First-principles data

PBE run on HfZrCN in P3m1, #156 finished: density of states within about 0.4 eV of the Fermi level = 0.306 states/eV per atom
rev-vdW-DF2 run on Pb3SnO4 in P4mm, #99, copper incorporated on the tin sublattice, 1-in-4 replacement finished: net spin moment of the cell = 1 μB, largest spin moment on one atom = 0.514 μB
PBE+D3 run on Sb2S3 (antimony(III) sulfide) in R-3m, #166, two-dimensional (2D) nanosheet, 3-layer stack finished: cleavage energy = 0.33 J/m2
RPBE run on C54 TiSi2 in Fddd, W substituting for Ti, 1 in 12 (remark: doubtful: it includes the strain energy of another functional's geometry) finished: substitution energy = 0.57 eV
PBEsol run on chlorargyrite (silver monochloride), (001) slab, thickness t = 8.4 Å finished: electron affinity = 4.60 eV [experiment: AgCl (Fm-3m): electron affinity 3 eV]
optB88-vdW run on WTiO4 (010) in Cmmm, #65, thickness t = 6.9 Å finished: density of states within about 0.2 eV of the Fermi level = 0.840 states/eV per atom
r²SCAN+rVV10 run on MnFeNi (110) in I4mm, #107, thickness t = 5.2 Å finished: magnetic moment = 2.54 μB/atom
revPBE+D3(BJ) run on Al3In2BN6 in P1, #1 (remark: doubtful: it includes the strain energy of another functional's geometry) finished: formation energy = -0.81 eV/atom
PBE run on A-type scandium(III) oxide (11-20), thickness t = 10.1 Å finished: electron affinity = 1.52 eV
HSE06 run on Zr3HfO8 in Amm2, #38, neutral oxygen vacancy (site 2 of 6), 24-atom supercell finished: calculated widest gap near the Fermi level = 3.293 eV, calculated gap between filled and empty levels = 2.019 eV
PBE run on VNiSi in F-43m, neutral V-on-Ni antisite, 24-atom cell, from the pure elements finished: formation energy = 0.58 eV
PBE run on PtBi2 (platinum dibismuthide) in I4/mmm, #139 finished: elastic Debye temperature = 118.6 K [experiment: PtBi2 (cubic beta phase, Pa-3): Debye temperature 199 K (single crystal, calorimetric, relaxation calorimetry)]